DFT results

1. Sr4TaTi3O12 in Im-3m, neutral O vacancy (VO) (next to 2 Ti), 40-atom supercell, referenced to the pure elements: r2SCAN+rVV10 (remark: doubtful: it includes the strain energy of another functional's geometry) formation energy 6.65 eV
2. Y5PdIn4 in P4/mmm: LDA (remark: doubtful: it includes the strain energy of another functional's geometry) formation energy -0.63 eV/atom
3. Li2CdSiS4 in I-4: PET-OMAD-S+D3(BJ) (machine-learned potential) shear modulus (Hill average) 17.64 GPa, Young's modulus (Hill average) 47.04 GPa, elastic constant C11 61.71 GPa, elastic constant C12 34.98 GPa, elastic constant C13 41.47 GPa, elastic constant C33 65.94 GPa
4. CrRh2 in I4/mmm: PBEsol elastic constant C13 198.4 GPa, elastic constant C33 454.8 GPa, elastic constant C44 177.0 GPa, Poisson's ratio (Hill average) 0.275, longitudinal speed of sound in a polycrystal 6.628 km/s, transverse speed of sound in a polycrystal 3.693 km/s
5. SrTaNO2 in I4cm, S-for-N substitution (SN), 1 out of 8: MACE-MPA-0 (machine-learned potential) substitution energy 0.54 eV
6. Ca2Ti3O8 in C2/m: HISS computed smallest direct gap 5.500 eV
7. Pd2NiSn4 in R-3m, (10-11)-oriented surface, thickness t = 3.6 Å: HSE06 (remark: doubtful: it includes the strain energy of another functional's geometry) surface energy 0.79 J/m2
8. TiCo2NiSi2 in P2_1/m: mBEEF (remark: doubtful: it includes the strain energy of another functional's geometry) formation energy -0.60 eV/atom
9. Ru3CoAgAl5 in Cm: PBEsol density of states within about 0.4 eV of the Fermi level 0.531 states/eV per atom, spin polarisation near the Fermi level -31.92 %, largest spin moment on one atom 1.775 μB
10. BaSrIn2Al2Te8 in P422: r2SCAN formation energy -1.00 eV/atom
11. Zr2NbSi2 in P4/mbm: r2SCAN+D3(BJ)-ATM density of states within about 0.4 eV of the Fermi level 0.457 states/eV per atom
12. CuIrS2 in C2/m, (100)-oriented surface, thickness t = 11.7 Å: r2SCAN electron affinity 3.44 eV
13. Ga2Al2TeSe3 in P3m1, neutral Al vacancy (VAl) (site 2 of 4), 48-atom supercell, referenced to the pure elements: vdW-DF2 (remark: doubtful: it includes the strain energy of another functional's geometry) formation energy 2.83 eV
14. Tl2Sn2S3 in C2/c, neutral S vacancy (2-fold site), 28-atom cell: r2SCAN mean outward shift of the defect site's first shell of neighbours -0.264 Å, largest shift of a host atom 0.323 Å
15. Ta2NbN3 in Amm2, neutral Nb vacancy (VNb), 30-atom supercell, referenced to the pure elements: MACE-MPA-0 (machine-learned potential) formation energy 2.10 eV
16. TlMo2O2Cl7 in P-1, neutral Mo self-interstitial (Mo_{i}), 24-atom host supercell: TM net spin moment of the cell 4 μB, largest spin moment on one atom 1.735 μB
17. W2MoGe2Si4 in I4mm: r2SCAN density of states within about 0.4 eV of the Fermi level 0.136 states/eV per atom
18. CaB2C2 in I4/mcm, (100)-oriented surface, thickness t = 5.3 Å: HSE06 ionization potential 5.11 eV
19. YCuTe2 in P2/m, Ag-for-Cu substitution (AgCu), 12.5% Ag substitution: mBEEF computed widest gap near the Fermi level 0.688 eV, computed gap between filled and empty levels 0.688 eV [experiment: undoped YCuTe2 (low-temperature trigonal, P-3m1): band gap = 0.6 eV (ceramic)]
20. Hf2RuZn in P4/mmm, (110) surface, 6.8 Å film: PBEsol work function 4.25 eV
21. Ti2MoFe in P4/mmm: r2SCAN density of states within about 0.2 eV of the Fermi level 0.777 states/eV per atom, mean Fermi velocity 4.577 10⁵ m/s, shear modulus (Hill average) 65.73 GPa, Young's modulus (Hill average) 176.8 GPa, elastic constant C11 292.6 GPa, elastic constant C12 159.6 GPa
22. La8As3PS4 in R-3m: HISS density of states within about 0.4 eV of the Fermi level 0.303 states/eV per atom
23. In4Al2P5As in Cm, N-for-P substitution (NP) (site 3 of 5), 1 out of 15: r2SCAN+D3(BJ)-ATM computed widest gap near the Fermi level 1.202 eV, computed gap between filled and empty levels 1.202 eV
24. Ta2NbNi3Al6 in Cm: mBEEF density of states within about 0.4 eV of the Fermi level 0.614 states/eV per atom